Calculated properties

According to HSE06, Ga substituting for Nb in Li3NbO4 in I-43m (1 in 4) has a cell length a of 8.377 Å, an average distance from the impurity site to the 3 nearest atoms of 1.950 Å and a per-atom volume change ΔV/V_0 of -0.422 %. According to r²SCAN, chromium replacing germanium in Hf2Ge in I4/mcm (1 in every 8 substituted) has a cell length a of 6.600 Å, a unit-cell parameter c of 5.296 Å, an average distance from the impurity site to the 10 nearest atoms of 2.789 Å and a per-atom volume change ΔV/V_0 of 0.695 %. At the r²SCAN level, In5GaSb6 in Cm shows a cell length a of 15.22 Å, a length of lattice vector b of 4.583 Å and a unit-cell parameter c of 13.01 Å. According to r²SCAN, MgLaPt in P4/nmm has a cell length a of 4.255 Å and a unit-cell parameter c of 7.816 Å. At the HSE06 level, RbAuSe in Cmcm shows a cell length a of 6.912 Å, a length of lattice vector b of 8.424 Å and a unit-cell parameter c of 7.117 Å. Measurements on it find a = 6.782, b = 8.332, c = 6.744 Å (diffraction, on the paper's own axes). At the r²SCAN level, rubidium replacing potassium in KTlCl2 in P4/mmm (1 in every 8 substituted) shows a cell length a of 5.396 Å, a unit-cell parameter c of 3.812 Å, an average distance from the impurity site to the 8 nearest atoms of 3.353 Å and a per-atom volume change ΔV/V_0 of 0.752 %. According to r²SCAN, phosphorus replacing sulfur in LaAsS in Pnma (1 in every 8 substituted) has a cell length a of 17.75 Å, a length of lattice vector b of 3.987 Å, a unit-cell parameter c of 4.101 Å, an average distance from the impurity site to the 5 nearest atoms of 2.950 Å and a per-atom volume change ΔV/V_0 of 0.496 %. At the r²SCAN level, phosphorus replacing sulfur in Cd3SSe2 in Cc (1 in every 6 substituted) shows a cell length a of 7.410 Å, a length of lattice vector b of 12.79 Å, a unit-cell parameter c of 7.434 Å, an average distance from the impurity site to the 4 nearest atoms of 2.514 Å and a per-atom volume change ΔV/V_0 of 0.029 %. At the r²SCAN level, W3Mo3Al2 in R32 shows a cell length a of 7.013 Å and a unit-cell parameter c of 8.591 Å. At the r²SCAN level, Zn4B6O13 in I-43m shows a cell length a of 7.463 Å. As measured, Zn4B6O13 (I-43m) has a = 7.474 Å (220 K, diffraction). At the r²SCAN level, titanium replacing molybdenum in MoAl5 in P6322 (1 in every 6 substituted) shows a cell length a of 4.879 Å, a unit-cell parameter c of 8.875 Å, an average distance from the impurity site to the 12 nearest atoms of 2.794 Å and a per-atom volume change ΔV/V_0 of 0.768 %. According to r²SCAN, Fe substituting for Ru in RuAl2 in Fddd (1 in 16) has a cell length a of 4.700 Å, a length of lattice vector b of 7.965 Å, a unit-cell parameter c of 8.769 Å, an average distance from the impurity site to the 10 nearest atoms of 2.612 Å and a per-atom volume change ΔV/V_0 of -0.476 %. According to r²SCAN, germanium replacing silicon (3-fold site) in CeCoSi2 in Cmcm (1 in every 16 substituted) has a cell length a of 4.057 Å, a length of lattice vector b of 16.38 Å, a unit-cell parameter c of 4.016 Å, an average distance from the impurity site to the 3 nearest atoms of 2.414 Å and a per-atom volume change ΔV/V_0 of 0.453 %. At the r²SCAN level, iridium replacing cobalt (8-fold site) in MnCo3Ga4 in P4/mmm (1 in every 12 substituted) (remark: doubtful: the cells may be in different spin or electronic states, so their differences needn't come from the stated change) shows a cell length a of 2.869 Å, a unit-cell parameter c of 12.05 Å and a per-atom volume change ΔV/V_0 of 1.680 %. According to r²SCAN, copper replacing vanadium in Cu3Au-type VIr3 (1 in every 8 substituted) has a cell length a of 3.808 Å, an average distance from the impurity site to the 12 nearest atoms of 2.718 Å and a per-atom volume change ΔV/V_0 of -0.111 %. According to r²SCAN, Ti3Ir in Immm has a cell length a of 3.075 Å, a length of lattice vector b of 4.439 Å and a unit-cell parameter c of 9.131 Å. According to r²SCAN, sulfur replacing tellurium (6-fold site) in K2Te3 in Pnma (1 in every 24 substituted) has a cell length a of 16.14 Å, a length of lattice vector b of 10.15 Å, a unit-cell parameter c of 4.698 Å, an average distance from the impurity site to the 2 nearest atoms of 2.494 Å and a per-atom volume change ΔV/V_0 of -0.936 %. At the rVV10 level, Sb4SeTe5 in Cm shows a cell length a of 7.547 Å, a length of lattice vector b of 4.355 Å and a unit-cell parameter c of 20.30 Å. According to PBEsol, KIO3 in R3c has a cell length a of 6.195 Å. At the r²SCAN level, TiCoGe2 in P4/nmm shows a cell length a of 3.704 Å and a unit-cell parameter c of 8.348 Å. At the r²SCAN level, AuAg14Bi in Amm2 shows a cell length a of 9.579 Å, a length of lattice vector b of 5.919 Å and a unit-cell parameter c of 10.22 Å. According to r²SCAN, Ta2Ni2GeSi in Pmc21 has a cell length a of 3.699 Å, a length of lattice vector b of 7.092 Å and a unit-cell parameter c of 6.227 Å. At the r²SCAN level, hafnium replacing yttrium in MgLa2Y in P4mm (1 in every 8 substituted) shows a cell length a of 3.738 Å, a unit-cell parameter c of 9.208 Å, an average distance from the impurity site to the 12 nearest atoms of 3.446 Å and a per-atom volume change ΔV/V_0 of -1.922 %. According to PBEsol, silver replacing nickel (site 2 of 2) in MnNi6Sb in P-6m2 (1 in every 18 substituted) (remark: not the ground state) has a cell length a of 5.133 Å, a unit-cell parameter c of 4.160 Å, an average distance from the impurity site to the 12 nearest atoms of 2.619 Å and a per-atom volume change ΔV/V_0 of 2.728 %. At the r²SCAN level, zinc replacing silver in Mg2La3Ag in P4/mmm (1 in every 4 substituted) shows a cell length a of 3.926 Å, a unit-cell parameter c of 11.71 Å, an average distance from the impurity site to the 8 nearest atoms of 3.283 Å and a per-atom volume change ΔV/V_0 of -0.220 %. According to r²SCAN, vanadium replacing titanium (site 3 of 3) in ZrTi3C2Se2 in P3m1 (8.33% V doping) has a cell length a of 3.321 Å, a unit-cell parameter c of 11.83 Å, an average distance from the impurity site to the 3 nearest atoms of 2.127 Å and a per-atom volume change ΔV/V_0 of -0.478 %. According to r²SCAN, lead replacing silver in Mg8LaAg4 in I4/mmm (6.25% Pb doping) has a cell length a of 9.936 Å, a unit-cell parameter c of 5.641 Å, an average distance from the impurity site to the 10 nearest atoms of 3.026 Å and a per-atom volume change ΔV/V_0 of 1.221 %. At the r²SCAN level, sulfur replacing arsenic in B4PAsSb2 in Pmm2 (1 in every 8 substituted) shows a cell length a of 3.502 Å, a length of lattice vector b of 3.510 Å, a unit-cell parameter c of 9.877 Å, an average distance from the impurity site to the 4 nearest atoms of 2.066 Å and a per-atom volume change ΔV/V_0 of -0.497 %. According to r²SCAN, copper replacing germanium in Cr3Ge in Pm-3n (1 in every 8 substituted) has a cell length a of 4.539 Å, an average distance from the impurity site to the 12 nearest atoms of 2.517 Å and a per-atom volume change ΔV/V_0 of -0.478 %. According to r²SCAN, silicon replacing arsenic (site 1 of 2) in Sc6P2As3Sb in P-1 (1 in every 9 substituted) has a cell length a of 3.875 Å, a length of lattice vector b of 7.796 Å, a unit-cell parameter c of 8.677 Å, an average distance from the impurity site to the 6 nearest atoms of 2.698 Å and a per-atom volume change ΔV/V_0 of 0.010 %. According to r²SCAN, TaZn3 in P63/mmc has a cell length a of 5.509 Å, a unit-cell parameter c of 8.932 Å, a ρ of 10.67 g/cm3, a ⟨d_NN⟩ of 2.718 Å and a minimum nearest-neighbour distance of 2.686 Å. According to PBEsol, YbNiC2 in Amm2 has a cell length a of 3.493 Å, a length of lattice vector b of 4.483 Å and a unit-cell parameter c of 5.911 Å.